First-principles data

At the AM05+SOC level, ZrAgCu in P-6m2 shows a density of states N(E) averaged over approximately EF ± 0.2 eV of 0.662 states/eV per atom and an average electron speed at the Fermi level of 4.611 10⁵ m/s.

At the rev-vdW-DF2 level, ZnSnS₂ in No. 160 shows a heat of formation of -0.56 eV/atom.

In experiments on FeLaO3 (orthorhombic perovskite, Pnma), the saturation moment per atom is 0.0088 μB (single crystal, in a saturating field, weak ferromagnetic moment of canted antiferromagnet). According to GGA-PBEsol, cubic FeLaO₃ has a magnetization M of 0.53 μ_B/atom.

According to B3LYP, Ca2FeH6 in Fm-3m has a calculated minimum direct energy gap of 4.219 eV.

According to GW (G0W0@HSE06), RbAgS in P63/mmc has a calculated minimum direct energy gap of 1.587 eV.

At the r²SCAN level, Zn₄Ca₃BaGe₄ in No. 12 shows a calculated band gap of 0.00 eV.

At the r²SCAN level, PbSn in R-3m shows an average volume per atom of 38.7 Å³ per atom.

At the r²SCAN level, CdBeO₂ in No. 31 shows a low-frequency dielectric constant of 12.2.

According to GGA-PBEsol, Cu3Au-type CdPt₃ ((001) biaxial strain, ε = -1.6%) has an average volume per atom of 15.6 Å³ per atom.

According to GGA-PBEsol, AuLiSb₂ in No. 12 (remark: doubtful: it relaxed to a cell whose proportions differ from the given one's by over 8%) has a compression modulus of 47 GPa.

At the vdW-DF-cx level, Au2Ag8InSb in C2/m (remark: doubtful: it includes the strain energy of another functional's geometry) shows a heat of formation of -0.03 eV/atom.

At the HSE level, MgCd2HgTe4 in Pm (at 4 GPa) shows a longest Hg–neighbour distance in the first coordination sphere of 2.778 Å and a (V − V0)/V0 of -8.121 %.

In the lab, HfSe2 (P-3m1) at ambient pressure shows a density of 7.46 g/cm³. According to r²SCAN+D3(BJ), HfSe₂ in No. 166 (pressure: 1 GPa) has a unit cell dimension a of 3.728 Å, a unit cell dimension c of 18.63 Å, a mass per unit volume of 7.474 g/cc, an average nearest-neighbour interatomic distance of 2.656 Å, a shortest bond length from Hf to its first coordination sphere of 2.656 Å and a longest Hf–neighbour distance in the first coordination sphere of 2.656 Å.

According to r²SCAN, Al₂InSc₂N₅ in No. 166 ((0001) biaxial strain, ε = -1.2%) has an E_strain of 5.495 meV per atom and a ⟨σ∥⟩ (tension positive) of -6.865 GPa.

According to MACE-MPA-0 (machine-learned potential), SrAg2Te2 in P-3m1 (remark: doubtful: the cell is unstable against strain in DFT) has a C11 of 49.98 GPa, a C12 of 32.87 GPa, a C13 of 23.76 GPa, a C33 of 55.67 GPa and a C44 of -16.95 GPa.

When CaMgC2O6 (R-3) is measured, the highest zone-centre phonon is 1441 cm⁻¹ (295 K, Raman). According to r²SCAN, dolomite CaMgC2O6 in R-3 (remark: without LO-TO splitting) has a highest Γ-point phonon frequency of 1454 cm-1.